Computed values

compound	symmetry	system	experiment	functional	remark	result
1T-titanium diselenide	-	-	-	r2SCAN+D3(BJ)	-	near-Fermi-level density of states (DOS, window half-width ≈ 0.2 eV) 0.247 states/eV per atom; average Fermi velocity 3.331 10⁵ m/s
Hg2Zn4S5Se	R3m	+1% biaxial strain in the (0001) plane	-	DFT (r2SCAN)	-	average volume per atom 22.4 Å3/atom
Ca2In4S5O3	Cm	-	-	SOGGA	doubtful: it includes the strain energy of another functional's geometry	mixing energy relative to CaIn2O4 and CaIn2S4 in the Fd-3m structure 42.60 meV per atom
K2CaZnSTe2	Cm	-	-	DD-r2SCANH	-	theoretical minimum direct energy gap 3.759 eV
Sc4Ag4Al3Ga	Imm2	-	-	optPBE-vdW	doubtful: the cell and its end members may not have kept one structure	mixing energy relative to ScAgGa and ScAgAl in the P-6m2 structure -1.068 meV per atom
Ga4Al2Sb3As3	P-4m2	-	-	PET-OMat-S (machine-learned potential)	-	K0 53 GPa
Nb4Ta3Mo2	P-3m1	-	-	PBEsol+DMFT	-	largest long-lived d-shell local moment in the paramagnetic state 0.116 μ_B; max. instantaneous d moment 1.755 μ_B; quasiparticle mass enhancement 1/Z 1.063
BeZn2STe2	P63mc	-	-	DFT (r2SCAN)	-	ΔHf -0.64 eV atom⁻¹
Hg4S2SeTe	Amm2	-	-	Stillinger-Weber (force field)	-	average volume per atom 27.8 Å3/atom
CrSn4	Im-3m	on the lattice of CrAl4	-	DFT (LDA)	without LO-TO splitting	highest Γ-point phonon frequency 433 cm⁻¹
NbMoAl6	P4/mmm	-	-	PBEsol+SOC	-	theoretical E_gap 0.00 eV
Mn6Bi3Se2S	C2/m	-	-	SevenNet-l3i5 (machine-learned potential)	not the ground state	G_VRH 20.77 GPa; Hill Young's modulus EH 54.09 GPa; highest phonon frequency at q = 0 for the cell used in the calculation 215.7 cm⁻¹; mixing energy relative to Mn2BiS and Mn2BiSe in the R-3m structure 13.43 meV per atom; polycrystalline Poisson's ratio ν (Hill average) 0.302; speed of sound (longitudinal, polycrystalline) 3.063 km s⁻¹
WNbC2	P31m	-	-	PET-OMat-S (machine-learned potential)	-	ΔHf -0.01 eV atom⁻¹
BaYTe2F	P4/mmm	-	-	DFT (PBEsol)	doubtful	orientationally averaged electronic relative permittivity εr,∞ 7.485; mean phonon thermal conductivity κph at a temperature of 300 K 2.766 W/(m K); lattice thermal conductivity perpendicular to the c axis at room temperature 2.176 W/(m K); κL along the c axis at room temperature 3.946 W/(m K); isotropic average of the lattice thermal conductivity tensor at room temperature in the absence of isotopic disorder 2.775 W/(m K); directionally averaged long-wavelength refractive index 2.736
sodium tungstate	I-42m	-	Na2WO4 (Fd-3m): refractive index = 1.679 (powder, at 589 nm, grain immersion)	AM05	-	orientationally averaged electronic relative permittivity εr,∞ 2.266; directionally averaged long-wavelength refractive index 1.505; birefringence Δn (ne − no) 0.022
Mg3N2	P63/mmc	+2% biaxial strain in the (0001) plane	-	SCAN+rVV10	-	strain energy 8.669 meV per atom; mean biaxial stress (tension positive) 5.541 GPa
Mg5S2Te3	I-4m2	+3.6% shear strain between [110] and [001]	-	DFT (LDA)	-	theoretical minimum direct energy gap 2.295 eV
SrRhSi3	I4mm	-	-	DFT (PBEsol)	-	resistivity ρ at 300 K 26.0 μΩ·cm
Nb2SiC	P63/mmc	-	-	DFT (PBEsol)	-	K0 221 GPa
WRuAl2	Ama2	-	-	vdW-DF-cx	doubtful	near-Fermi-level density of states (DOS, window half-width ≈ 0.2 eV) 0.566 states/eV per atom
Ti3WCN3	P4/mmm	-	-	mBEEF	-	near-Fermi-level density of states (DOS, window half-width ≈ 0.2 eV) 0.439 states/eV per atom
TaNiCu2	P4mm	-	-	hybrid DFT (HSE06)	-	near-Fermi-level density of states (DOS, window half-width ≈ 0.2 eV) 0.432 states/eV per atom; average Fermi velocity 4.979 10⁵ m/s; G_VRH 41.99 GPa; Hill Young's modulus EH 116.1 GPa; single-crystal elastic constant C11 186.5 GPa; single-crystal elastic constant C12 165.6 GPa
magnesium tetraphosphide	P21/c	-	a = 5.144, b = 5.085, c = 7.526 Å (on the paper's own axes), density = 2.56 g/cm³ (CdP4 type, powder, directly measured density)	hybrid DFT (HSE06)	-	a 5.168 Å; lattice parameter b 5.089 Å; unit-cell edge length c 7.538 Å; D_calc 2.510 g/cm^3; mean nearest-neighbour distance 2.266 Å; lattice angle β of the conventional cell 98.48 degrees
Gd3PdRh5In3	Imm2	-	-	DFT (PBEsol)	-	ΔHf -0.69 eV atom⁻¹